Calculated properties

r²SCAN gives MAX-phase CGeTi2 (+2% [0001] uniaxial strain) a computed band gap of 0.00 eV. As measured, unstrained CGeTi2 (P63/mmc) has a band gap of 0 eV (a metal, no gap). GGA-PBE gives orthorhombic Cs2Pt3S2Se2 [Fmm2] (-2% (001) biaxial strain) a computed band gap of 1.30 eV. GW (G0W0@PBE) gives tetragonal MgO2Zn [P-4m2] (+0.75% (001) biaxial strain) a computed band gap of 3.58 eV. Experiment gives Mg0.5Zn0.5O (alloy) a band gap of 4.5 eV (film). HSE06@PBE gives rhombohedral AlGaIn2S6 [R3] (at p = 2 GPa) a computed band gap of 1.76 eV. rev-vdW-DF2 gives trigonal Ag2Ga2SSe3 [P3m1] a computed band gap of 0.00 eV. GGA-PBEsol gives orthorhombic Co3Rh3W2 [Amm2] a computed band gap of 0.00 eV. WC gives rhombohedral O3PbRu [R3m] (lattice fixed to that of PbZrO3) a computed band gap of 0.00 eV. r²SCAN gives Sr2TiZrO6 [P4/mmm] a computed band gap of 2.81 eV. GGA-PBE gives rhombohedral AgIr8La3 [R3m] (-0.75% (0001) biaxial strain) a computed band gap of 0.00 eV. GGA-PBEsol gives orthorhombic Cl3CsSr [Cmcm] ((100)-plane biaxial strain: +1.5%, cell clamped out of plane) a computed band gap of 5.21 eV. PW91 predicts that trigonal MoSTe [P-3m1] ((0001)-plane biaxial strain: +3%, cell clamped out of plane) has a computed band gap of 0.00 eV. GW (G0W0@PBEsol) predicts that Zn4S3Se [P3m1] (+1.5% biaxial strain in the (11-20) plane) has a computed band gap of 2.43 eV.